First-principles data

With HSEsol, we obtain for Ti3Ga3Al2 (Pmmm) a calculated Eg of 0.00 eV.
With PET-OMAD-S (machine-learned potential), we obtain for Ti4P5 (I4/m) a B0 of 85 GPa.
Calculations on Ca3ScNP2 (Immm) with r²SCAN yield a hole effective mass mh* harmonically averaged over directions of 0.267 m_e.
Calculations on CoNi2In3 (P-3m1) with PET-OMat-S (machine-learned potential) yield a formation energy per atom of -0.01 eV atom⁻¹.
Calculations on ordered In2.5Al0.5N2P (P3m1) (-2% [11-20] uniaxial strain) with PET-OMat-S (machine-learned potential) yield a strain energy Es of 1.918 meV atom⁻¹ and a uniaxial normal stress (compression negative) of -1.629 GPa.
With MACE-MPA-0 (machine-learned potential), we obtain for iridium monosilicide (IrSi) (Pmmn) a formation energy per atom of -0.58 eV atom⁻¹. In experiments on IrSi (Pnma), the formation enthalpy is -129 kJ/mol.
With r²SCAN, we obtain for Pd8AuGe2 (C2/m) ((001)-plane biaxial strain: +1.5%) an average volume per atom of 15.5 Å^3/atom.
With EAM (force field), we obtain for FeCo3Pd (P1) (ordered, space group P1) an average volume per atom of 12.1 Å^3/atom.
With r²SCAN, we obtain for NiFe2Se4 (C2/m) ((001)-plane biaxial strain: -0.75%) (remark: doubtful) a lattice constant c of 6.258 Å, a density of 6.559 g/cm3, a ⟨dNN⟩ of 2.465 Å, a shortest bond length from Fe to its first coordination sphere of 2.444 Å and a distance from iron to the furthest atom in its first coordination sphere of 3.014 Å.
With PBEsol, we obtain for BeCdSnPbP4 (I-4) an average volume per atom of 22.6 Å^3/atom.
Calculations on TaTi5O12 (C2/m) with r²SCAN yield a formation energy per atom of -3.31 eV atom⁻¹.
With r²SCAN, we obtain for WFeCo4Al2 (R-3m) (remark: doubtful: two programs disagree under PBEsol) an electronic density of states near the Fermi level (within about 0.2 eV) of 0.307 states/eV per atom.
Calculations on Fe (Fm-3m) with PBEsol+DMFT yield a maximum long-time d-shell magnetic moment in the paramagnetic phase of 0.612 μB, a maximum instantaneous local moment of a d shell of 1.912 μB and a quasiparticle mass enhancement of 1.882.
Calculations on Gd2Rh3Al (R-3m) (P = 5 GPa) with r²SCAN yield an average volume per atom of 17.3 Å^3/atom.
With r²SCAN, we obtain for ordered Cd0.75Zn0.25S0.75Te0.25 (P3m1) (+1% [11-20] uniaxial strain) a calculated minimum vertical band gap of 0.151 eV.
Calculations on Na5HF4 (C2/m) with PBEsol yield a calculated Eg of 4.14 eV.